First-principles data

Task: estimate the PET-OMAD-S (machine-learned potential) result for Ca2 Sr5 (C2/m).
Answer: V/N 48.4 Å³/atom

Task: estimate the TM result for Pd8 S1 Te1 (P-4).
Answer: V/N 15.6 Å³/atom

Task: estimate the DFT (PBEsol) result for Ta2MoO6 (P42/mnm).
Answer: V/N 11.5 Å³/atom

Q: What does PET-OMAD-S (machine-learned potential) give for Au2 Cu1 Mg3 Y3 (P-62m)?
A: The V/N is 21.6 Å³/atom.

Task: estimate the MEAM (force field) result for PtNi5 (P-3m1).
Answer: V/N 11.8 Å³/atom

Task: estimate the DFT (PBEsol) result for tetragonal WO3 (P4/ncc) (remark: doubtful: the cell's symmetry or starting geometry may have kept it from a lower structure).
Answer: V/N 13.9 Å³/atom
Experimentally, it has a volume of 13.74 Å³/atom (diffraction).

Task: estimate the r²SCAN+D3(BJ)-ATM result for Al2 B1 Ga1 N4 (I-4).
Answer: V/N 9.3 Å³/atom

Task: estimate the PET-MAD-S 1.6 (machine-learned potential) result for BaBePH (P3m1).
Answer: V/N 17.3 Å³/atom

Task: estimate the DFT (r2SCAN) result for Ag1 S3 Sb1 (C2/m).
Answer: V/N 24.1 Å³/atom

Q: What does BEEF-vdW give for Au5 Ca1 Mg1 (I-4m2)?
A: The V/N is 20.7 Å³/atom.

Task: estimate the DFT (r2SCAN) result for Mg3CuZn2CdSi2 (Amm2).
Answer: V/N 17.1 Å³/atom

Task: estimate the DFT (PBEsol) result for Ba2Zn (I4/mcm).
Answer: V/N 40.1 Å³/atom

Task: estimate the DFT (PBEsol) result for Al4 C1 S4 (Cmc2_1).
Answer: V/N 19.6 Å³/atom

Q: What does MEAM (force field) give for Fe4 Mn1 Ni5 (P4/m)?
A: The V/N is 11.5 Å³/atom.

Q: What does PET-OMat-S (machine-learned potential) give for Ni3 Pb1 (Pm-3m)?
A: The V/N is 13.7 Å³/atom.

Task: estimate the r²SCAN+D3(BJ) result for Hf2SiAsTe2 (P-4m2).
Answer: V/N 22.8 Å³/atom

Q: What does DFT (r2SCAN) give for Na2 Nb2 S1 Se3 (P3m1)?
A: The V/N is 19.8 Å³/atom.

Task: estimate the MS0 result for Cl6 K2 S1 (Fm-3m).
Answer: V/N 26.2 Å³/atom

Q: What does hybrid DFT (HSE06) give for Cd1 Hg2 Te5 Zn2 (C2)?
A: The V/N is 32.6 Å³/atom.

Q: What does PET-OMat-S (machine-learned potential) give for Pt3 Si1 (I4/mcm)?
A: The V/N is 15.0 Å³/atom.

Q: What does DFT (PBEsol) give for Ba1 Bi4 Ca1 Sr2 Zn2 (Cm)?
A: The V/N is 32.7 Å³/atom.

Task: estimate the PET-MAD-S 1.6 (machine-learned potential) result for Mg5 S1 Se2 Te2 (Cm).
Answer: V/N 28.3 Å³/atom

Task: estimate the hybrid DFT (HSE06) result for Bi1 Cu4 In1 Sn2 (Pmm2).
Answer: V/N 19.5 Å³/atom

Q: What does PET-OMat-S (machine-learned potential) give for Co5 Ni6 Rh1 Zr4 (Fmmm)?
A: The V/N is 13.3 Å³/atom.